At the DFT (r2SCAN) level, LaBe2H7 (P2_1) shows a volume of 10 Å³/atom.
At the DFT (r2SCAN) level, U2TaC2 (C2/m) shows a volume of 14 Å³/atom.
In experiments on La2GeI2 (P-3m1), the volume is 37.29 Å³/atom (diffraction). According to r2SCAN+D4, La2GeI2 (P-3m1) has a volume of 38 Å³/atom.
According to DFT (r2SCAN), AcAu2 (P6/mmm) has a volume of 26 Å³/atom.
According to DFT (r2SCAN), TaOsSi (P-62m) has a volume of 15 Å³/atom.
At the DFT (r2SCAN) level, K3LaBi2 (Ibam) shows a volume of 48 Å³/atom.
According to r2SCAN+rVV10, Sc2InCl5F2 (C2/m) has a volume of 23 Å³/atom.
At the DFT (r2SCAN) level, Ce3Th2O10 (R-3m) shows a volume of 14 Å³/atom.
Experiment gives RbI (Fm-3m) a volume of 49.47 Å³/atom (diffraction). According to rev-vdW-DF2, RbI (F-43m) has a volume of 69 Å³/atom.
Measurements on SeO2 (P42/mbc) find a volume of 14.58 Å³/atom (139 K, diffraction). At the r2SCAN+rVV10 level, β-SeO2 (Pmc2_1) shows a volume of 14 Å³/atom.
At the DFT-PBE level, Ga2BiSb (R3m) shows a volume of 32 Å³/atom.
Experiment gives NaGdS2 (R-3m) a volume of 23.27 Å³/atom (diffraction). According to r2SCAN+rVV10, NaGdS2 (R-3m) has a volume of 23 Å³/atom.
According to r2SCAN+U, KMn2O4 (P2_1/m) has a volume of 13 Å³/atom.
According to r2SCAN+U+rVV10, Cs3FeCl5 (Cmcm) has a volume of 31 Å³/atom.
At the r2SCAN+U level, SrLaFe2O6 (C2/m) shows a volume of 12 Å³/atom.
At the r2SCAN+rVV10 level, Tl2CrBr4 (Cmce) shows a volume of 31 Å³/atom.
In experiments on Cs3CdBr5 (I4/mcm), the volume is 40.29 Å³/atom (diffraction). According to r2SCAN+rVV10, Cs3CdBr5 (I4/mcm) has a volume of 39 Å³/atom.
As measured, K3Au3Sb2 (R-3m) has a volume of 29.83 Å³/atom (diffraction). According to DFT-PBE, K3Au3Sb2 (R-3m) has a volume of 32 Å³/atom.
According to DFT (r2SCAN), ReIrGa4 (F222) has a volume of 14 Å³/atom.
According to r2SCAN+U, La2MgNiO6 (C2/m) has a volume of 11 Å³/atom.
When KLaS2 (R-3m) is measured, the volume is 28.79 Å³/atom (300 K, diffraction). At the DFT-PBE level, KLaS2 (P3m1) shows a volume of 30 Å³/atom.
According to r2SCAN+U, SrLaFeO4 (I4mm) has a volume of 14 Å³/atom.
At the r2SCAN+rVV10 level, OsO2F (Cc) shows a volume of 12 Å³/atom.
At the r2SCAN+rVV10 level, NaCrAs (Pnma) shows a volume of 20 Å³/atom.
In experiments on CsZnPO4 (Pna21), the volume is 16.83 Å³/atom (diffraction). According to DFT (r2SCAN), CsZnPO4 (P-3) has a volume of 17 Å³/atom.
At the r2SCAN+U level, Co3Mn7O16 (Pm) shows a volume of 10 Å³/atom.
At the r2SCAN+U level, CuNi3O4 (Cmmm) shows a volume of 9 Å³/atom.
At the DFT-PBE level, KNbN2 (Fd-3m) shows a volume of 22 Å³/atom.
At the DFT (r2SCAN) level, Eu2SeF2 (I4/mmm) shows a volume of 20 Å³/atom.
According to r2SCAN+D4, N3S4Cl (Cmcm) has a volume of 22 Å³/atom.
According to DFT (r2SCAN), Ta2Ni4P (P4_2/mnm) has a volume of 13 Å³/atom.
According to DFT-PBE, CrV(BO3)2 (R-3) has a volume of 9 Å³/atom.